DFT results

Formula & Space group & Case & Functional & Remark & Result & observed \\
\hline
rubidium potassium gold arsenide RbKAuAs & Ama2 & - & hybrid DFT (HSE06) & - & computed smallest direct gap 1.612 eV & - \\
intermetallic Au$_2$Al & P2$_1$/m & - & PET-OMAD-S (machine-learned potential) & without LO-TO splitting & top zone-centre optical mode 293 cm^-1 & - \\
intermetallic Nb$_3$Co & Pm-3n & - & MACE-MPA-0 (machine-learned potential) & without LO-TO splitting & top zone-centre optical mode 288 cm^-1 & - \\
titanium vanadium nitride TiVN & P4/nmm & - & DFT-LDA & - & computed electronic band gap 0.00 eV & - \\
gallium nitride GaN & P4$_2$/mnm & - & DFT (r2SCAN) & - & ΔH$_f$ -0.60 eV per atom & GaN (P63mc): formation enthalpy -37.7 kcal/mol (N2 equilibrium pressure) \\
intermetallic Y$_3$PdGa$_2$ & P4/mmm & - & TPSS & - & electronic density of states near the Fermi level (within about 0.2 eV) 0.492 states/eV per atom & - \\
hafnium zinc nitride Hf$_2$ZnN & R-3m & biaxially strained by -1.2% in the (0001) plane & DFT (r2SCAN) & - & minimum optical phonon frequency ω$_{min}$ at the Γ point (imaginary modes negative) 113.0 cm^-1 & - \\
thallium yttrium telluride TlYTe$_2$ & R3m & - & PET-OMat-S (machine-learned potential) & - & ΔH$_f$ -1.07 eV per atom & - \\
stannite CdCu$_2$GeTe$_4$ & - & external pressure of 2 GPa & r²SCAN0 & doubtful & computed electronic band gap 1.50 eV & - \\
Li$_2$RbCsBrCl$_3$ & Cm & - & hybrid DFT (HSE06) & - & D$_{calc}$ 2.885 g/cm3; mean nearest-neighbour (NN) spacing 2.667 Å; lattice constant a 15.01 Å; b 4.205 Å; unit cell dimension c 7.634 Å; lattice angle β of the conventional cell 90.41 deg & - \\
intermetallic WPtNi & P4/nmm & - & DFT (PBEsol) & - & electronic density of states near the Fermi level (within about 0.2 eV) 1.170 states/eV per atom; spin polarization near the Fermi level -46.04 %; VRH shear modulus G 101.5 GPa; Hill-averaged Young's modulus 270.2 GPa; c$_{11}$ 478.9 GPa; c$_{12}$ 122.1 GPa & - \\
AlB$_2$N$_3$ & I-4m2 & external pressure of 3 GPa & DFT (r2SCAN) & without LO-TO splitting & top zone-centre optical mode 1137 cm^-1 & - \\
intermetallic Hf$_2$MoAg & P4/mmm & - & rev-vdW-DF2 & - & volume per atom 18.7 A^3/atom & - \\
intermetallic Mg$_2$Co$_3$Ga & R-3m & biaxially strained by -2% in the (0001) plane & r²SCAN+rVV10 & - & net spin moment 0.70 μB/atom & - \\
sodium silver bromide NaAgBr$_6$ & R-3 & - & M11-L & - & computed electronic band gap 0.00 eV & - \\
CsGeFBr2 & P21/m & - & vdW-DF2 & - & volume per atom 32.5 A^3/atom & - \\
IrAg2Cu3 & P2/m & - & SevenNet-l3i5 (machine-learned potential) & without LO-TO splitting & top zone-centre optical mode 215 cm^-1 & - \\
ZrNbAs & I4/mmm & - & DFT (r2SCAN) & - & D$_{calc}$ 7.771 g/cm3; mean nearest-neighbour (NN) spacing 2.764 Å; lattice constant a 3.906 Å; unit cell dimension c 14.51 Å; average of the 9 shortest interatomic distances from the As site 2.794 Å & - \\
TiCs$_2$Br$_4$Cl$_2$ & I4/mmm & using the Rb$_2$TiBr$_4$Cl$_2$ cell parameters & hybrid DFT (HSE06) & - & computed electronic band gap 2.59 eV & - \\
rhombohedral Ni$_3$C & - & +2% strain along [11-20], no Poisson relaxation & MACE-MPA-0 (machine-learned potential) & - & energy relative to the unstrained structure 3.596 meV per atom; σ (uniaxial, tension positive) 5.750 GPa & - \\
Nb$_2$YKCs$_2$O$_8$ & P3m1 & - & SevenNet-l3i5 (machine-learned potential) & doubtful: the cell and its end members may not have kept one structure & enthalpy of mixing ΔH$_{mix}$ from the P-3m1 end members K$_3$YNb$_2$O$_8$ and Cs$_3$YNb$_2$O$_8$ -1.330 meV per atom & - \\
AlGaNP & P3m1 & external pressure of 1.5 GPa & DFT (r2SCAN) & - & dilatation ΔV/V -1.308 % & - \\
sodium rubidium thallium fluoride NaRb$_2$TlF$_6$ & R-3 & - & hybrid DFT (HSE06) & - & computed smallest direct gap 5.683 eV & - \\
CdZnSSe & Pmm2 & - & RS-DDH & - & computed smallest direct gap 1.971 eV & Cd0.5Zn0.5S0.5Se0.5 (wurtzite, P63mc): band gap 2.45 eV (film, 300 K, optical transmission) \\
HfRu2Si2 & I4/mmm & - & DFT (r2SCAN) & - & volume per atom 15.3 A^3/atom & - \\
GaAlN2 & P4/mmm & +1% biaxial strain in the (100) plane & PBEsol+D3(BJ) & - & energy relative to the unstrained structure 3.259 meV per atom; avg. in-plane stress (+ = tension) 6.110 GPa & - \\
CaKI$_2$Br & P1 & biaxially strained by +2% in the (001) plane & evGW0@r²SCAN & - & computed smallest direct gap 6.490 eV & - \\
lanthanum copper fluoride LaCu$_5$F$_8$ & I-4m2 & - & DFT (PBEsol) & doubtful: two programs disagree under PBEsol & volume per atom 15.0 A^3/atom & - \\
ordered Sn$_{0.5}$Ge$_{0.5}$O$_2$ & Pmmm & uniaxial [100] strain of +4.5% & DFT-LDA & - & minimum optical phonon frequency ω$_{min}$ at the Γ point (imaginary modes negative) 96.32 cm^-1 & - \\
Cu3Ni3Sn2 & Fmmm & +3% biaxial strain in the (100) plane, other dimensions held & HISS+SOC & doubtful: it relaxed to a cell whose proportions differ from the given one's by over 8% & computed electronic band gap 0.00 eV & - \\
Bi3O4I & P4/mmm & - & DFT-LDA & - & computed electronic band gap 1.08 eV & - \\
MgPb3SeSTe2 & Pm & - & DFT (r2SCAN) & - & hole effective mass m$_h$* harmonically averaged over directions 0.646 m_0 & - \\